Li3Zn2SbO6 (C2/m): calculated and measured properties

### Debye temperature
| source | value | notes |
|---|---|---|
| DFT (r2SCAN) | 527 K | calculated |
| lab | 515 K | polycrystal, calorimetric, relaxation calorimetry |